C10H16MgO14 (P2/m): calculated and measured properties

Volume: calculated: r2SCAN+rVV10 8.76 Å³/atom | measured: 9.13 Å³/atom (150 K, diffraction)